First-principles data

Formula	Symmetry	measured	Theory	Result
TaW$_{6}$	I4/mmm, tetragonal	-	EAM (force field)	elastic stiffness c44 148.5 GPa
Ti$_{3}$V$_{3}$Al$_{2}$C$_{4}$	P$\bar{3}$m1, trigonal	-	PET-MAD-S 1.6 (machine-learned potential)	elastic stiffness c44 145.1 GPa; ν$_{H}$ 0.174; v$_{L}$ (polycrystal) 8.372 km s⁻¹; polycrystalline transverse sound velocity 5.257 km s⁻¹; θ$_{D}$ from the mean sound velocity 758.4 K
TaP (tantalum phosphide)	I4$_{1}$md, tetragonal	-	DFT (PBEsol)	elastic stiffness c44 113.7 GPa; ν$_{H}$ 0.268; v$_{L}$ (polycrystal) 5.790 km s⁻¹; polycrystalline transverse sound velocity 3.262 km s⁻¹; θ$_{D}$ from the mean sound velocity 433.7 K
ordered Hg$_{0.5}$Mg$_{0.5}$Se$_{0.5}$Te$_{0.5}$	R3m, rhombohedral	-	PET-MAD-S 1.6 (machine-learned potential)	elastic stiffness c44 13.75 GPa; ν$_{H}$ 0.344; v$_{L}$ (polycrystal) 3.258 km s⁻¹; polycrystalline transverse sound velocity 1.588 km s⁻¹; θ$_{D}$ from the mean sound velocity 168.9 K
HfLiGe	I4/mmm, tetragonal	-	PET-MAD-S 1.6 (machine-learned potential)	elastic stiffness c44 54.15 GPa; ν$_{H}$ 0.203; v$_{L}$ (polycrystal) 4.426 km s⁻¹; polycrystalline transverse sound velocity 2.701 km s⁻¹; θ$_{D}$ from the mean sound velocity 343.7 K
PbSnS$_{2}$	R$\bar{3}$m, rhombohedral	-	DFT (PBE)	elastic stiffness c44 42.63 GPa; ν$_{H}$ 0.248; v$_{L}$ (polycrystal) 3.873 km s⁻¹; polycrystalline transverse sound velocity 2.242 km s⁻¹; θ$_{D}$ from the mean sound velocity 248.8 K
PtSn	Pm$\bar{3}$m, cubic	-	DFT (LDA)	elastic stiffness c44 14.53 GPa; ν$_{H}$ 0.459; v$_{L}$ (polycrystal) 3.518 km s⁻¹; polycrystalline transverse sound velocity 0.974 km s⁻¹; θ$_{D}$ from the mean sound velocity 126.1 K
MnCo$_{3}$PbSn$_{3}$	R3, rhombohedral	-	MACE-MPA-0 (machine-learned potential)	elastic stiffness c44 32.28 GPa; ν$_{H}$ 0.390; v$_{L}$ (polycrystal) 3.700 km s⁻¹; polycrystalline transverse sound velocity 1.572 km s⁻¹; θ$_{D}$ from the mean sound velocity 205.4 K
ordered InP$_{0.75}$As$_{0.25}$	I$\bar{4}$2m, tetragonal	-	GFN1-xTB (tight binding)	elastic stiffness c44 28.58 GPa; ν$_{H}$ 0.344; empirically predicted hardness H$_{V}$ 3.332 GPa; v$_{L}$ (polycrystal) 4.383 km s⁻¹; polycrystalline transverse sound velocity 2.136 km s⁻¹; θ$_{D}$ from the mean sound velocity 238.4 K
Fe2CoPd	P4mm	-	MACE-MPA-0 (machine-learned potential)	elastic stiffness c44 105.6 GPa; ν$_{H}$ 0.327; v$_{L}$ (polycrystal) 5.362 km s⁻¹; polycrystalline transverse sound velocity 2.719 km s⁻¹; θ$_{D}$ from the mean sound velocity 387.0 K
TaNbRu2	P4/mmm	-	PET-OMat-S (machine-learned potential)	elastic stiffness c44 68.91 GPa
ordered Sn$_{0.6}$Ge$_{0.2}$Si$_{0.2}$	R3m, rhombohedral	-	PET-OMat-S (machine-learned potential)	elastic stiffness c44 24.30 GPa
ordered Nb$_{0.5}$Ta$_{0.5}$	Pm$\bar{3}$m, cubic	Nb0.5Ta0.5 (alloy, Im-3m): Debye temperature = 239 K (calorimetric, T³ term of normal-state heat capacity)	DFT (PBE)	elastic stiffness c44 46.60 GPa; ν$_{H}$ 0.376; v$_{L}$ (polycrystal) 4.462 km s⁻¹; polycrystalline transverse sound velocity 1.987 km s⁻¹; θ$_{D}$ from the mean sound velocity 253.6 K
ordered Ga$_{0.25}$Al$_{0.75}$As$_{0.75}$P$_{0.25}$	R3m, rhombohedral	-	PET-MAD-S 1.6+D3(BJ) (machine-learned potential)	elastic stiffness c44 36.73 GPa; ν$_{H}$ 0.258; empirically predicted hardness H$_{V}$ 6.315 GPa; v$_{L}$ (polycrystal) 5.775 km s⁻¹; polycrystalline transverse sound velocity 3.298 km s⁻¹; θ$_{D}$ from the mean sound velocity 389.8 K
CsAsTe$_{2}$	P4/mbm, tetragonal	-	PET-MAD-S 1.6 (machine-learned potential)	elastic stiffness c44 9.16 GPa; ν$_{H}$ 0.308
ScIn$_{3}$Al$_{2}$N$_{6}$	P3m1, trigonal	-	PET-OMAD-S (machine-learned potential)	elastic stiffness c44 51.05 GPa; ν$_{H}$ 0.327; v$_{L}$ (polycrystal) 6.537 km s⁻¹; polycrystalline transverse sound velocity 3.317 km s⁻¹; θ$_{D}$ from the mean sound velocity 464.1 K